Formula	Space group	Case	Theory	Atomic volume [Å^3/atom]	experiment
Al4SbP3	P-43m	-	PBE	23.3	-
LaAs	P63/mmc	started as NiAs type	PBE+D3	30.0	LaAs (Fm-3m): volume = 28.72 Å³/atom (diffraction)
InPtLaSi2	Pmm2	uniaxially strained by +2% along [100]	PBE	20.7	-
B1 YAs	-	-	PBE	24.7	volume = 24.21 Å³/atom (diffraction)
Pd6PtFe7	P4/mmm	-	EAM (force field)	13.3	-
MgIn3	Pm-3m	-	PBEsol	23.7	-
ZrSi4C3Ge2	R3m	external pressure of 9 GPa	CHGNet 0.3.0 (machine-learned potential)	13.3	-
SnTiS4	Imma	-3% equibiaxial strain in (001)	PBEsol	20.8	-
perovskite LuLaO3	-	uniaxially strained by +3% along [001]	MACE-MPA-0+D3(BJ) (machine-learned potential)	14.5	-
FeNi2ZnAl2	Pm	-	PET-OMat-S (machine-learned potential)	11.9	-
Sn2AuCu5	Amm2	-	PBE	15.9	-
MgCdZn2S4	Pm	+3% biaxial strain in the (001) plane	PBE	23.1	-